Calculated properties

According to r²SCAN, KMo3Se3 (P6_3/m, #176) has a ΔHf of -0.8 eV per atom. According to r²SCAN, CaS2Tl2 (P-3m1, #164) has an average volume per atom of 28 Å3/atom. As measured, BaNH (Fm-3m) has a formation enthalpy of -225 kJ/mol, or -0.777 eV/atom (298 K). According to r2SCAN+rVV10, BaNH (I4mm) has a ΔHf of -0.8 eV per atom. At the r2SCAN+U level, RbNiFeF6 (Imma) shows an average volume per atom of 15 Å3/atom. According to PBE with spin-orbit coupling, self-consistent, BiCo2Te (P-6m2, #187) has a MCA constant K calculated self-consistently with PBE of 5.42 MJ/m³ and a self-consistent PBE magnetocrystalline anisotropy energy per magnetic atom of 1.310 meV. According to r²SCAN, CaMg2PtSr4 (Fmmm, #69) (spin-restricted) has an average volume per atom of 38 Å3/atom. According to r²SCAN, PdSbU (P6_3/mmc, #194) has a mass density of 10.89 g cm⁻³ and an E_coh of 4.77 eV per atom. According to r2SCAN+U, Br4CrTl2 (Cmce, #64) has a mass density of 5.64 g cm⁻³ and an E_compound − E_competing phases of 22 meV/atom. According to r²SCAN, CsRuSe2 (C2/m, #12) has an average volume per atom of 32 Å3/atom. According to r2SCAN+U, CrO2Sr (Cmcm, #63) has a ΔHf of -2.4 eV per atom. At the r²SCAN level, Ba3MoO6 (I4/m) shows a mass density of 5.97 g cm⁻³, an E_compound − E_competing phases of 38 meV/atom and an E_coh of 5.65 eV per atom. At the r2SCAN+rVV10 level, AuBrMo2S4 (Pmc2_1, #26) shows a computed band gap Eg of 1.0 eV. At the r²SCAN level, Cs3F5Sr (Amm2, #38) shows a mass density of 4.23 g cm⁻³, an E_compound − E_competing phases of 32 meV/atom and an E_coh of 4.20 eV per atom. According to GGA-PBE, titanium nitride bromide (Pmmn, #59) has a ΔHf of -1.4 eV per atom. Measurements on CdIn2Te4 (I-4) find a band gap of 1.27 eV (optical absorption). According to G0W0 with spin-orbit coupling, defect chalcopyrite cadmium indium telluride has a computed band gap Eg of 1.6 eV. At the HSE level, magnesium hexafluorogermanate (R-3, #148) shows a computed minimum direct band gap of 8.73 eV. At the GGA-PBE level, LiCrMoF6 (C2/c) shows a total magnetic moment per atom of 0.1 μ_B/atom. At the HSE level, MnO3Tc (Pnma, #62) shows a ΔHf of -1.7 eV per atom. According to r²SCAN, KLi6O6W (R-3m, #166) (remark: the magnetic order is undecided) has a total magnetic moment per atom of 0.1 μ_B/atom. At the r2SCAN+U level, F2NiO2Ti (I4_1md, #109) shows an average volume per atom of 11 Å3/atom. At the GGA-PBE level, B4CoHf2W (Immm, #71) shows a mass density of 11.33 g cm⁻³, an E_coh of 6.84 eV per atom and a density of states at the Fermi level of 0.41 per eV per atom. At the HSE level, AsKMn4Se3 (Amm2, #38) shows a total magnetic moment per atom of 0.0 μ_B/atom. According to TASK, Ag4MoO4 (F-43m, #216) has a computed Eg^dir − Eg (TASK) of 0.09 eV. According to GGA-PBE, CN4Si2W2 (P6_3/mmc, #194) has a ΔHf of -0.7 eV per atom.